Calculated properties

Task: estimate the DFT (r2SCAN) result for hexagonal Hf3InB4 (hafnium indium boride) (#187).
Answer: B_0 184 GPa

Q: What does DFT (r2SCAN) give for a (10-10)-oriented surface of nine-layer rhombohedral BaRuO3?
A: The surface energy per unit area is 1.03 J/m^2.

Task: estimate the r2SCAN+rVV10 result for a (100)-oriented surface of triclinic TlHg3Cd3SnAs3Se12 (#1).
Answer: surface energy per unit area 0.42 J/m^2

Task: estimate the hybrid DFT (HSE06) result for cubic Na3AgGeTe4 (#218).
Answer: theoretical bandgap 1.51 eV

Q: What does PBEsol, with HSE06's band energies give for cubic ZnBe3Se4 (zinc beryllium selenide) (#215) (carriers: holes)?
A: The μ_h (best axis, full matrix elements) is 120 cm²/(V s), the μ(m*_DOS/m_0)^(3/2) for holes is 130 cm²/(V s), the momentum scattering time of holes is 45 fs, the magnitude of the thermoelectric power α for hole doping of 10¹⁸ cm⁻³ within that model is 450 μV K⁻¹, the relative contribution of acoustic modes to the resistivity of holes, to the nearest 5% is 15 % and the density of states effective mass m*_d of holes from HSE06 bands is 1.06 mₑ.

Task: estimate the Boltzmann equation in the hybrid HSE06 result for monoclinic LaRh3O6 (lanthanum rhodium oxide) (#12) (temperature: 300).
Answer: average lattice thermal conductivity at 300 K from the Boltzmann transport equation (HSE06) 23.04 W/mK, HSE06-BTE phonon thermal conductivity at 300 K, minimised over all directions 7.73 W/mK, highest-to-lowest directional ratio of lattice thermal conductivity κ_l at 300 K obtained by solving the BTE with HSE06 4.70, HSE06-BTE average phonon linewidth normalized by frequency at 300 K 0.66 % and off-diagonal share of the lattice thermal conductivity at 300 K in an HSE06 BTE calculation 1.37 %

Task: estimate the DFT (r2SCAN) result for L12 VNi3 (#221).
Answer: D_calc 8.57 g/cc, formation energy with respect to competing phases 66 meV/atom, cohesive energy 4.82 eV atom⁻¹ and N(E_F) 1.06 per eV per atom

Q: What does hybrid DFT (HSE06) give for orthorhombic CrVO4 (#63)?
A: The theoretical bandgap is 3.73 eV.
In experiments on it, the band gap is 2.62 eV (orthorhombic CrVO4-type (phase III), powder, 300 K, optical absorption).

Q: What does hybrid DFT (HSE06) give for tetragonal LaZnSbO (#129) (carriers: both)?
A: The minimum vertical separation between the two lowest conduction bands near the CBM (HSE06, up to 5 eV) is 1.06 eV, the m_h* in the lightest direction (HSE06) is 0.24 mₑ, the HSE06 hole effective mass along the heaviest direction is 2.01 mₑ, the assured hole density-of-states effective mass (HSE06) is 0.42 mₑ, the N_v*K* for holes (HSE06) is 1.4 and the assured hole Fermi surface complexity factor (HSE06) is 1.4.

Q: What does DFT (r2SCAN) give for Fr2Rb2Se (R-3m)?
A: The B_0 is 4 GPa.

Q: What does DFT (r2SCAN) give for tetragonal RbPd2P2 (rubidium palladium phosphide) (#123)?
A: The current spin polarization (I_maj − I_min)/(I_maj + I_min) is 0.00 %, the min. plasma freq. over all directions is 1.16 eV, the ħω_p (largest principal component) is 4.75 eV, the ρλ figure of merit is 19.1 10⁻¹⁶ Ω m², the resistivity–mean free path product along the most favorable axis is 13.2 10⁻¹⁶ Ω m² and the ρ_0λ along the worst transport axis is 210.7 10⁻¹⁶ Ω m².

Task: estimate the ensemble Monte Carlo (on r2SCAN's valleys corrected by HSE06, with an input set by hand) result for MgZnS2 (P-4m2) (bands: hse06, direction: fastest, kelvin: 300, field: 100, length: 50, deformation: 0.5) (remark: with an input chosen by hand).
Answer: maximum electron drift velocity 1.50 10⁷ cm/s, E-field to attain 90% of max. electron velocity 76 kV/cm, electron peak-velocity field 98 kV/cm, drop in electron drift velocity from its peak to its value at twice the peak field 43 %, electron drift velocity under an applied field of 100 kV/cm 1.51 10⁷ cm/s and average electron energy at 100 kV/cm 0.254 eV

Q: What does r2SCAN+rVV10 give for a (101)-oriented surface of tetragonal Na3PS4 (#114)?
A: The ionisation energy is 4.48 eV.

Task: estimate the r2SCAN, for the best-conducting or the mean polarisation result for cubic BaLaCu2O6 (barium lanthanum copper oxide) (#225).
Answer: lowest plasmon energy for the most conductive or the average polarisation 3.67 eV

Task: estimate the PBEsol+U+V (U and V by linear response) result for V2WO6 (P42/mnm) (element: V).
Answer: maximum local magnetic moment (PBEsol+U+V) 1.55 μ_B

Q: What does hybrid DFT (HSE06) give for monoclinic LaBi5O9 (lanthanum bismuth oxide) (#8)?
A: The theoretical minimum direct band gap is 2.13 eV.